Simulation summary

PBEsol gives rock-salt KBr a lattice constant a of 6.555 Å, a crystal density of 2.806 g/cm³, a mean NN distance of 3.277 Å and an average bond length from Br to its 6 closest atoms of 3.277 Å. Measurements on it find a = 6.58 Å (rock-salt, powder X-ray diffraction) and a density of 2.76 g/cm³ (single crystal, 300 K).
PBEsol gives 6H-SiC a lattice constant a of 3.081 Å, a c-axis length of 15.12 Å, a crystal density of 3.216 g/cm³, a mean NN distance of 1.886 Å, a smallest first-neighbour distance of silicon of 1.885 Å and a d$_{max}$ from Si to its first coordination shell of 1.895 Å. Experimentally, it has a = 3.073, c = 15.07 Å (α, hexagonal) and a density of 3.2 g/cm³ (α (6H)).
PBEsol gives MgZnO2 (R3m) a lattice constant a of 3.231 Å, a c-axis length of 15.69 Å, a crystal density of 4.273 g/cm³, a mean NN distance of 1.968 Å, a smallest first-neighbour distance of zinc of 1.968 Å and a d$_{max}$ from Zn to its first coordination shell of 1.983 Å.
PBEsol predicts that layered lithium cobaltate (at 15 GPa) has a lattice constant a of 2.761 Å, a c-axis length of 13.23 Å, a crystal density of 5.582 g/cm³, a mean NN distance of 1.911 Å, a smallest first-neighbour distance of cobalt of 1.881 Å and a d$_{max}$ from Co to its first coordination shell of 1.881 Å. Experiment gives LiCoO2 (R-3m) at ambient pressure a density of 5.1 g/cm³. Experiment gives LiCoO2 (layered, R-3m) at ambient pressure a = 2.82, c = 14.06 Å.
PBEsol gives alpha-Zr$_2$N$_2$S (biaxially strained by +1.5% in the (0001) plane) a lattice constant a of 3.646 Å, a c-axis length of 6.293 Å, a crystal density of 5.560 g/cm³, a mean NN distance of 2.274 Å, a smallest first-neighbour distance of sulfur of 2.811 Å and a d$_{max}$ from S to its first coordination shell of 3.111 Å. In experiments on unstrained Zr2N2S (P-3m1), a = 3.605, c = 6.412 Å (diffraction).
PBEsol predicts that half-Heusler AlLiSi has a lattice constant a of 5.900 Å, a crystal density of 2.005 g/cm³ and a mean NN distance of 2.555 Å. When it is measured, a = 5.931 Å (diffraction).
PBEsol gives Y$_2$C (R-3m) (biaxially strained by +1.5% in the (0001) plane) a lattice constant a of 3.615 Å, a c-axis length of 18.16 Å, a crystal density of 4.601 g/cm³, a mean NN distance of 2.473 Å, a smallest first-neighbour distance of yttrium of 2.473 Å and a d$_{max}$ from Y to its first coordination shell of 2.473 Å. As measured, unstrained Y2C (anti-CdCl2 type, R-3m) has a = 3.617, c = 17.96 Å.
PBEsol predicts that LiH (Fm-3m) has a lattice constant a of 3.974 Å, a crystal density of 0.841 g/cm³, a mean NN distance of 1.987 Å and an average bond length from H to its 6 closest atoms of 1.987 Å. Measurements on it find a = 4.09 Å (cF8) and a density of 0.775 g/cm³ (fcc).
PBEsol gives CdKSb (P4/nmm) a lattice constant a of 4.776 Å, a c-axis length of 8.193 Å, a crystal density of 4.856 g/cm³ and a mean NN distance of 3.146 Å. In the lab, it shows a = 4.778, c = 8.277 Å (tetragonal, powder XRD).
PBEsol gives GaAlP2 (P3m1) (at 8 GPa) a lattice constant a of 3.744 Å, a c-axis length of 6.177 Å, a crystal density of 3.513 g/cm³, a mean NN distance of 2.298 Å, a smallest first-neighbour distance of gallium of 2.298 Å and a d$_{max}$ from Ga to its first coordination shell of 2.301 Å.
PBEsol predicts that hexagonal NbB$_2$ has a lattice constant a of 3.096 Å, a c-axis length of 3.287 Å, a crystal density of 6.968 g/cm³, a mean NN distance of 2.001 Å, a smallest first-neighbour distance of boron of 1.788 Å and a d$_{max}$ from B to its first coordination shell of 1.788 Å. In the lab, NbB2 (P6/mmm) shows a = 3.089, c = 3.303 Å (AlB2 type (C32), ideal composition, X-ray diffraction) and a density of 6.9 g/cm³.
PBEsol predicts that B1 ScN has a lattice constant a of 4.472 Å, a crystal density of 4.378 g/cm³, a mean NN distance of 2.236 Å and an average bond length from N to its 6 closest atoms of 2.236 Å. Experiment gives it a = 4.505 Å (NaCl type) and a density of 4.21 g/cm³ (cubic, theoretical (fully dense) density).